Simulation summary

- Pb2GeSSe5 in P3m1, on the lattice of Sn2GeSSe5: r2SCAN+rVV10 (remark: without LO-TO splitting) top optical phonon 318 cm⁻¹
- monoclinic copper aluminum diselenide (CuAlSe<sub>2</sub>) in Pm, No. 6, P = 0.5 GPa: DFT (LDA) volume 19.7 Å³ per atom [experiment: CuAlSe2 (I-42d) at ambient pressure: volume = 21.54 Å³/atom (diffraction)]
- La4RuIrAg2 in Pm: PET-OMat-S (machine-learned potential) volume 27.0 Å³ per atom
- tetragonal LaAgF<sub>4</sub> in P4/mmm, No. 123: SOGGA11-X calculated band gap 6.79 eV